Computed values

r2SCAN+rVV10 run on trigonal K2TlAc3Se6 in No. 164 finished: V/N = 33.9 Å³ per atom
r2SCAN run on RuPSe in P21/c finished: V/N = 16.6 Å³ per atom
PBE run on hexagonal TmPt2Sn in No. 194 finished: V/N = 20.1 Å³ per atom
r2SCAN run on monoclinic Li5VO4F in No. 8 finished: V/N = 9.0 Å³ per atom
r2SCAN run on monoclinic Ca2YOsO6 in No. 14 finished: V/N = 12.8 Å³ per atom
PBE run on rhombohedral Cr3P3N8 in No. 166 finished: V/N = 8.7 Å³ per atom
PBE run on K2LiMnP2 in P-4m2 finished: V/N = 22.9 Å³ per atom
r2SCAN run on monoclinic Li2Pt3O7 in No. 12 finished: V/N = 11.2 Å³ per atom
r2SCAN run on tetragonal BeNi2F6 in No. 136 finished: V/N = 9.7 Å³ per atom
PBE run on hexagonal Li3Sb in P63/mmc finished: V/N = 19.7 Å³ per atom [expt.: volume = 19.88 Å³/atom (diffraction)]
PBE run on trigonal Mn2Co2NiSn in No. 164 finished: V/N = 13.2 Å³ per atom
r2SCAN run on monoclinic EuB2O3F2 in No. 4 finished: V/N = 9.9 Å³ per atom